crystal & symmetry & case & method & result & expt. \\
\hline
C$_{22}$H$_{12}$N$_{2}$O$_{2}$S & P-1, triclinic & 4 GPa & rVV10 & a 6.567 Å; b-axis length 10.09 Å; c-axis length 10.27 Å; crystal density 1.851 g/cm³; mean nearest-neighbour (NN) spacing 1.204 Å; smallest first-neighbour distance of oxygen 1.455 Å & C22H12N2O2S (P-1): a = 7.175, b = 10.612, c = 10.682 Å (173.1 K, X-ray diffraction, on the paper's own axes) \\
Ga$_{3}$AlTeSe$_{3}$ & P3m1, trigonal & 2 GPa & HSE06+D3 & a 3.792 Å; c-axis length 31.78 Å; crystal density 5.041 g/cm³; mean nearest-neighbour (NN) spacing 2.467 Å; smallest first-neighbour distance of aluminum 2.448 Å; longest Al–neighbour distance in the first coordination sphere 2.585 Å & - \\
TiNbMo2O6 & R3 & at 2.5 GPa & r2SCAN & a 4.960 Å; c-axis length 15.44 Å; crystal density 6.491 g/cm³; mean nearest-neighbour (NN) spacing 2.021 Å; smallest first-neighbour distance of titanium 1.950 Å; longest Ti–neighbour distance in the first coordination sphere 2.079 Å & - \\
Sc$_{2}$S$_{2}$Se & R-3m, rhombohedral & - & r2SCAN+D3(BJ) & a 3.777 Å; c-axis length 27.05 Å; crystal density 3.474 g/cm³; mean nearest-neighbour (NN) spacing 2.549 Å & - \\